Calculated properties

DFT (PBE) gives hexagonal NbC2 in P6/mmm a mean atomic volume of 9 Å³ per atom.

DFT (PBE) gives a freestanding sheet of HfPt2SSe5 (uniaxial ε = +1% along the shortest lattice translation) an energy relative to the unstrained structure of 0.765 meV per atom and a 2D uniaxial stress σ (positive in tension) of 0.713 N/m.

DFT (r2SCAN) gives monoclinic ordered Ge0.25Si0.75 in P21/m a mean atomic volume of 21 Å³ per atom.

DFT-LDA predicts that tetragonal ordered Sn0.5Ge0.5S in P4/mmm has an elastic modulus C44 of 24.98 GPa, a Poisson's ratio (Voigt–Reuss–Hill average) of 0.241, an aggregate compressional wave velocity V_P of 4.947 km/s, a S-wave velocity of the polycrystalline material of 2.889 km/s and a Debye characteristic temperature from elastic data of 344.3 K.

HSE06@PBE gives hexagonal In3ClBr2 in P-6m2 a computed direct gap E_g,dir of 1.454 eV.

GW (G0W0@PBE) gives trigonal InGaAlAs3 in P3m1 a computed direct gap E_g,dir of 0.606 eV.

DFT (PBE) predicts that rutile GeO2 (uniaxial [110] strain of +1.5%, laterally clamped) has an energy relative to the unstrained structure of 2.474 meV per atom and a uniaxial stress (+ tensile, − compressive) of 5.871 GPa.

DFT-LDA gives tetragonal ordered AlP0.75As0.25 in I-42m a K_0 of 85 GPa.

DFT-LDA predicts that cubic Ta2MoGa in Fm-3m (constrained to the Ta2MoHg lattice) has a DOS(E_F) of 1.498 states/eV per atom.

revPBE+D3(BJ) gives cubic InS in Fm-3m a mean atomic volume of 22 Å³ per atom. When InS (Pnnm) is measured, the volume is 23.29 Å³/atom (diffraction).

PET-OMat-S (machine-learned potential) gives tetragonal Au3PTe4 in I-42m a ΔH_f of 0.0 eV atom⁻¹.

PET-MAD-S 1.6 (machine-learned potential) predicts that vacancy-ordered double perovskite K2TiCl6 has a ΔH_f of -2.1 eV atom⁻¹. Experimentally, K2TiCl6 (Fm-3m) has a formation enthalpy of -1747 kJ/mol.

rSCAN gives orthorhombic ordered Ta0.25Nb0.75W in Cmmm an average DOS within approximately ±0.2 eV of the Fermi level of 0.674 states/eV per atom.

MACE-MPA-0 (machine-learned potential) predicts that InGaN2 in Cm has a mean atomic volume of 14 Å³ per atom.

PET-OMat-S+D3(BJ) (machine-learned potential) gives a freestanding sheet of AuHO2 (ε = +1.5% along the shortest lattice translation, zero transverse strain) an energy relative to the unstrained structure of 2.068 meV per atom and a 2D uniaxial stress σ (positive in tension) of 1.314 N/m.

PBE+D3(BJ) gives rhombohedral BiSe3 in R3m a ΔH_f of 0.1 eV atom⁻¹.